First-principles data

ZrTi2Ni3PdAs4 in Pm by r2SCAN meta-GGA → resistivity–mean free path product along the worst axis 217 ×10⁻¹⁶ Ω m²
Ba3SiO in Pm-3m by r²SCAN+rVV10 → formation energy -1.41 eV atom⁻¹
BSeF in P3m1 by r²SCAN+rVV10 → volume 15.8 Å³/atom
Cu2GaAlO4 in P-3m1 by r2SCAN meta-GGA → B/G 2.39, longitudinal sound velocity v_L 7.01 km s⁻¹, transverse elastic wave velocity v_t 3.64 km s⁻¹, average speed of sound 4.07 km s⁻¹, θ_D 555 K, minimum lattice thermal conductivity 1.7 W/(m K)
Rb2KAs2 in C2/c by HSE06 hybrid DFT → calculated E_g^dir 0.33 eV
Ge2As2Se5 in P-3m1 by HSE06 hybrid DFT → calculated E_g^dir 0.74 eV, calculated band-gap energy (incl. SOC) 0.70 eV
Zr2CuAl4 in Cmcm by r2SCAN meta-GGA → elastic stiffness C44 84.4 GPa, elastic stiffness C55 111 GPa, elastic stiffness C66 34.5 GPa
Mn3OF5 in C2/m by r²SCAN+U → calculated band-gap energy 1.25 eV
SrPbS2 in P4/mmm by r²SCAN shifted to the HSE06 gap with spin–orbit coupling → static index of refraction (electronic only) 3.21, high-frequency dielectric constant ε_∞ 10.3, n(589 nm) 3.57, long-wavelength birefringence 0.047, birefringence at 589 nm 0.101, energy at which direct absorption first reaches 1 per micrometre 0.70 eV
Y2ScCSb in P4/mmm by r2SCAN meta-GGA → resistivity–mean free path product along the worst axis 13.8 ×10⁻¹⁶ Ω m²
MgCuIn2 in Cmcm by r2SCAN meta-GGA → resistivity–mean free path product along the worst axis 19.5 ×10⁻¹⁶ Ω m²
TiIr in P4/mmm by r2SCAN meta-GGA → shear modulus μ 90.4 GPa, E 242 GPa, Poisson's ratio σ 0.34, density 13.4 g/cm^3, B 246 GPa, universal anisotropy 0.28
La9CSb5O4 in P4/n by r²SCAN+rVV10 → electronic density of states N(E_F) with SO coupling 0.11 per eV per atom
LaP5 in P21/m by HSE06 hybrid DFT → calculated E_g^dir 0.68 eV, calculated band-gap energy (incl. SOC) 0.60 eV
Sc6As2Te3Se in C2/m by r2SCAN meta-GGA → shear modulus μ 49.4 GPa, E 122 GPa, Poisson's ratio σ 0.24, density 5.32 g/cm^3, B 76.8 GPa, universal anisotropy 0.57
RbSO4F in P-1 by r2SCAN meta-GGA → electron effective mass along a direction 12° from [111] 9.0 m₀, electron effective mass along a direction 15° from [1−10] 18 m₀
Y3PtAgAuIn3 in P-6 by r2SCAN meta-GGA → per-atom electron population of the occupied Y(4d) states 2.1, occupied Y 4d band center relative to the Fermi level -2.46 eV, per-atom electron population of the occupied Pt(5d) states 9.0, occupied Pt 5d band center relative to the Fermi level -3.51 eV, per-atom electron population of the occupied Ag(4d) states 9.7, occupied Ag 4d band center relative to the Fermi level -5.61 eV
Y3MgSc3S8 in R-3m by r2SCAN meta-GGA → perceptual lightness L* 43, a* 34, colour coordinate b* 18, C*_ab 39
Sr3GaP3 in Cmce by r²SCAN+rVV10 → mean net atomic charge of Sr from Bader analysis 1.44 e, mean net atomic charge of Ga from Bader analysis 0.66 e, mean net atomic charge of P from Bader analysis -1.66 e
Sc4TaFe19P12 in Pm by r2SCAN meta-GGA → magnetization 0.098 T, P(E_F) -10 %
Dy2Ni2Sn in P4/mbm by r2SCAN meta-GGA → Drude plasma frequency 4.04 eV, rms Fermi velocity ⟨v_F²⟩^(1/2) 4.75 ×10⁵ m/s, product of electrical resistivity ρ and carrier mean free path λ 15.4 ×10⁻¹⁶ Ω m², lowest plasma frequency ω_p 3.31 eV, largest intraband plasma frequency 5.21 eV, product of resistivity and electron mean free path along the most favourable axis 10.3 ×10⁻¹⁶ Ω m²
Gd2TiO5 in Pnma by r2SCAN meta-GGA → elastic stiffness C11 207 GPa, elastic stiffness C12 91.4 GPa, elastic stiffness C13 79.2 GPa, elastic stiffness C22 253 GPa, elastic stiffness C23 103 GPa, elastic stiffness C33 209 GPa
Mg2FeH6 in Fm-3m by r2SCAN meta-GGA → shear modulus μ 67.0 GPa, E 159 GPa, Poisson's ratio σ 0.19, density 2.85 g/cm^3, B 85.1 GPa, universal anisotropy 0.02; vs measured: density 2.74 g/cm³, bulk modulus 75.4 GPa (powder, high-pressure synchrotron X-ray diffraction)
Al(NO3)3·6H2O in C2/c by r²SCAN+rVV10 → hole eff. mass (3° from [101]) 29 m₀